Formula, Symmetry, Case, Method, Remark, Result, experiment
Pd3Hg, I4/mmm, -, "phonons alone in r2SCAN, at 300 K", -, mean free path of electrons at 300 K in r2SCAN 20.5 nm, -
PbCaClF3, P4/nmm, -, G0W0@r2SCAN, -, "calculated excess of the least direct gap over the band gap by G0W0, before the exciton 0.24 eV", -
KPb3SbTe5, R3m, -, "r2SCAN, of the electrons alone", -, birefringence 1.341; refractive index 4.079, -
Sr2CN2F2, P-3m1, -, r2SCAN+rVV10, -, "lowest optical vibration 68 cm⁻¹; highest vibration at Γ, with the longitudinal shift 2185 cm⁻¹; total width of the hyperbolic ranges 125 cm⁻¹", -
NaCuO2, Pnma, temperature: 300, r²SCAN, -, share of the heat-carrying phonons' scattering that is by four-phonon collisions at 300 K by the Boltzmann equation in r2SCAN 12 %; free path beyond which half of the heat is carried at 300 K by the Boltzmann equation in r2SCAN 16.8 nm, -
AuBa2Li, R3m, -, r²SCAN, -, net magnetic moment 0.00 μB/atom, -
NaSH, Cmc21, -, r2SCAN+rVV10, -, density 1.84 g/cm³; cohesive energy 2.97 eV/atom, NaSH (R-3m): density = 1.79 g/cm³ (given as specific gravity)
Pb3O6Se, P2_1/m, -, r2SCAN+rVV10, -, density 7.87 g/cm³; energy above competing phases 6 meV/atom; cohesive energy 4.09 eV/atom, -
Na3BF6, Fm-3m, -, r²SCAN, -, electronic permittivity 1.94, -
rhombohedral Cr2S3, -, -, r²SCAN, the magnetic order is undecided, net magnetic moment 0.00 μB/atom, -
NaAuF4, P4/mbm, -, r²SCAN, -, static dielectric constant 5.2, -
ThIrSi, I41md, -, r²SCAN, -, volume 21.0 Å³/atom, -
K4AgCl5, I4, -, r2SCAN+rVV10, -, largest coupling of a longitudinal thickness vibration 4.8 %; largest longitudinal piezoelectric strain coefficient 7.7 pC/N; largest longitudinal piezoelectric stress coefficient 0.36 C/m²; largest longitudinal piezoelectric voltage coefficient 135.6 mV m/N; hydrostatic piezoelectric coefficient 7.2 pC/N; largest piezoelectric shear coefficient 7.4 pC/N, -
Pt2Al, Pnma, -, "r2SCAN+rVV10, for the best-conducting or the mean polarisation", -, energy of the lowest plasmon for the best-conducting or the mean polarisation 22.75 eV, -
TaRbF6, R-3, -, r²SCAN, -, volume 16.2 Å³/atom, -
Al2CdO4, I-4, -, r²SCAN, -, calculated band gap 3.26 eV, -
RaLiBr3, I4/mcm, -, r²SCAN, -, electronic permittivity 3.50, -
YCs2Se6, R-3, -, r2SCAN+rVV10, -, net magnetic moment 0.11 μB/atom, -
CaGe2As2S2, P-3m1, -, HSE06 with spin-orbit coupling where it matters, -, mean electron effective mass 0.10 m_e, -
Al2RuLi, Fm-3m, -, r²SCAN, -, net magnetic moment 0.00 μB/atom, -
Be2MgCl6, P2_1/c, -, r2SCAN+rVV10, -, volume 20.7 Å³/atom, -
LuLiO2, I4_1/amd, -, PBE, -, density 7.28 g/cm³; energy above competing phases 7 meV/atom; cohesive energy 5.92 eV/atom, -
Sn2Mo3Ti3B, P-62m, -, r²SCAN, -, volume 16.3 Å³/atom, -
InPt4PdSi, P4/mmm, -, r²SCAN, -, volume 15.8 Å³/atom, -
PdNaH, P-6m2, -, PBEsol, -, phonon-limited resistivity at 300 K along the best direction 8.11 μΩ cm; ratio of the highest to the lowest resistivity by direction 1.15; phonon-limited resistivity at 77 K by Ziman's formula 1.75 μΩ cm; rise of the phonon-limited resistivity with temperature at 300 K 0.39 % per K; Drude lifetime of the electrons at 300 K 17.7 fs; plasma energy in PBEsol 5.58 eV, -
CdBaPF, P4/nmm, -, HSE06, -, volume 22.6 Å³/atom, -
LiSbF6, R-3, -, HSE06, -, calculated least direct gap 7.80 eV, -
KNO, C2/c, -, r²SCAN, -, density 2.42 g/cm³; energy above competing phases 10 meV/atom; cohesive energy 3.68 eV/atom, -
PbCd2P2, P-3m1, -, r²SCAN, -, net magnetic moment 0.00 μB/atom, -
InLaTe2, R-3m, -, HSE06, -, calculated band gap 0.58 eV, -
BaCs4I6, P4/mmm, -, r2SCAN+rVV10, -, static dielectric constant 8.2, -
BeGeN2, Cmmm, -, HSE06, -, calculated band gap 4.24 eV, "BeGeN2 (Pmc21): band gap = 4.9 eV (powder, diffuse reflectance)"